DFT results

Formula  Symmetry  System  Functional  Remark  Result  lab value
TiSn$_{3}$S$_{8}$  #166  -  PBEsol  -  cell parameter a 7.331 angstrom; c lattice constant 17.24 angstrom; mass density 4.101 g cm⁻³; average distance from each atom to its closest neighbor 2.498 angstrom; mean Sn–neighbor distance (6 nearest neighbors) 2.569 angstrom  -
Al2CS  R3m  (11-20) surface, 13.8 Å film  r2SCAN+D3(BJ)  -  E$_{vac}$ − E$_{VBM}$ 4.87 eV  -
C2As2Te  P-3m1  neutral As vacancy, 35-atom cell  PBE+D3(BJ)  -  average nearest-neighbor outward relaxation at the defect site 0.178 angstrom; largest host-atom relaxation distance 0.231 angstrom  -
MnBiSbTe$_{4}$  #160  two-dimensional crystal, 2 layers  PBE+D3(BJ)  -  average distance from each atom to its closest neighbor 2.947 angstrom; separation of the outermost nuclei along the surface normal 24.10 angstrom; average spacing between adjacent layers 13.39 angstrom  -
InGaAlP$_{3}$  #156  -  revPBE  -  hole effective mass m$_{h}$* harmonically averaged over directions 0.245 m₀  -
silver  -  film with its surfaces parallel to the (10$\bar{1}$0) planes, about 10 Å thick, with Cu for the outermost Ag  PBE  -  near-Fermi-level density of states (DOS, window half-width ≈ 0.2 eV) 0.297 states/eV per atom  -
(10$\bar{1}$0)-oriented Sr$_{2}$MgH$_{6}$ surface  #164  18.7 Å film  PBE  -  E$_{vac}$ − E$_{VBM}$ 2.79 eV  -
CoRu  R-3m  -  PBEsol  doubtful  net spin moment 0.44 μ_B/atom  -
(11$\bar{2}$0)-oriented tantalum phosphide surface  #187  8.3 Å film  PBE  doubtful  near-Fermi-level density of states (DOS, window half-width ≈ 0.2 eV) 0.524 states/eV per atom  -
Hg$_{2}$STe  #160  indium at the mercury position (InHg) (next to 1 S and 3 Te), 1 in 14  LDA  doubtful: it includes the strain energy of another functional's geometry  substitution energy E$_{sub}$ -0.53 eV  -
(110)-oriented GeNiSi surface  #216  3.9 Å film  PBEsol  -  surface energy σ 1.20 J/m²  -
SnGeO4  Cmmm  (010) surface, 6.6 Å film  PBE0@PBE  -  E$_{vac}$ − E$_{VBM}$ 9.45 eV  -
L10 FeNi  P4/mmm  -  PW91  -  near-Fermi-level density of states (DOS, window half-width ≈ 0.2 eV) 0.619 states/eV per atom; average v$_{F}$ 4.573 10⁵ m/s; spin polarization near the Fermi level -29.06 %; largest single-site spin moment (m$_{max}$) 2.555 μ_B  FeNi (alloy, Fm-3m): ordered moment = 2.6 μB (for Fe, neutron diffuse scattering)
Cd$_{3}$Hg$_{2}$S$_{3}$Se$_{2}$  #160  phosphorus at the sulfur position (PS) (next to 4 Cd), 1 in 12  LDA  -  calculated electronic gap between occupied and empty levels 0.000 eV  -
CsScBr$_{2}$Cl  #65  neutral cesium vacancy defect (VCs), under +2.25% of biaxial strain in the (110) plane, 30-atom cell  PBEsol  -  near-Fermi-level density of states (DOS, window half-width ≈ 0.4 eV) 0.532 states/eV per atom  -
tantala  #65  tin at the tantalum position (SnTa), 1 in 8  PBE  doubtful  net spin magnetic moment per cell 0.173 μ_B; largest single-site spin moment (m$_{max}$) 0.016 μ_B  -
rock salt gallium telluride  #225  -  PBEsol  -  cell parameter a 5.799 angstrom  -
In$_{3}$Ga$_{3}$As$_{5}$P  #8  -  HSE06  doubtful: it includes the strain energy of another functional's geometry  mixing enthalpy with respect to R3m InGaAs$_{2}$ and R3m InGaP$_{2}$ 9.472 meV per atom  -
SrAl$_{2}$Si$_{2}$  #164  neutral antisite aluminum on the silicon sublattice (AlSi), 30-atom cell, from the pure elements  PBE  -  formation energy 1.18 eV  -
SrZrN$_{2}$  #166  -  LDA  -  cell parameter a 3.322 angstrom; c lattice constant 17.48 angstrom  a = 3.373, c = 17.676 Å (powder X-ray diffraction)
(010)-oriented Ba$_{2}$AlSb surface  #38  7.9 Å film  PBE  -  near-Fermi-level density of states (DOS, window half-width ≈ 0.2 eV) 1.009 states/eV per atom  -
CoNiSi$_{4}$  #70  neutral oxygen at an interstitial site (O$_{\mathrm{i}}$), 24-atom cell, from the pure elements  PBE  doubtful  formation energy -0.52 eV  -
VNbN2  P-6m2  (11-20) surface, 4.3 Å film  PBEsol  -  surface energy σ 3.20 J/m²  -
WSTe  #160  -  PBE+D3(BJ)  -  conduction-band effective mass 0.52 m₀  -
GaAlO$_{3}$  #155  germanium at the gallium position (GeGa), 1 in 8  PBEsol  -  calculated largest energy gap near the Fermi level 3.048 eV; calculated electronic gap between occupied and empty levels 0.000 eV  GaAlO3 (alloy, R-3c): band gap = 6.45 eV (film, XPS energy-loss onset)
(100)-oriented GeSi$_{2}$C$_{2}$Sn surface  #119  3.5 Å film  PBE  -  E$_{vac}$ − E$_{VBM}$ 3.82 eV  -
HfZrSiGeO$_{8}$  #119  -  MACE-MPA-0 (machine-learned potential)  -  Debye temperature from elastic wave velocities 560.4 K  -
AuInSn  #107  -  PBE  -  near-Fermi-level density of states (DOS, window half-width ≈ 0.2 eV) 0.532 states/eV per atom; average v$_{F}$ 9.455 10⁵ m/s  -
(10$\bar{1}$0)-oriented 2H delafossite GaCuO$_{2}$ surface  -  10.5 Å film  r2SCAN+D3(BJ)-ATM  -  surface energy σ 1.05 J/m²  -
Li$_{2}$ZrTeO$_{6}$  #146  neutral zirconium vacancy defect (VZr), 40-atom cell  r2SCAN  -  average nearest-neighbor outward relaxation at the defect site 0.058 angstrom; largest host-atom relaxation distance 2.414 angstrom  -
Hf3S4Se2  Cm  sheet, 1 layer  MACE-MPA-0+D3(BJ) (machine-learned potential)  -  E$_{form}$ -1.49 eV per atom  -
(100)-oriented NbNiAl$_{2}$ surface  #119  3.8 Å film  PBE  -  average distance from each atom to its closest neighbor 2.538 angstrom; slab thickness between the outermost nuclei 2.749 angstrom; shortest interatomic distance 2.487 angstrom  -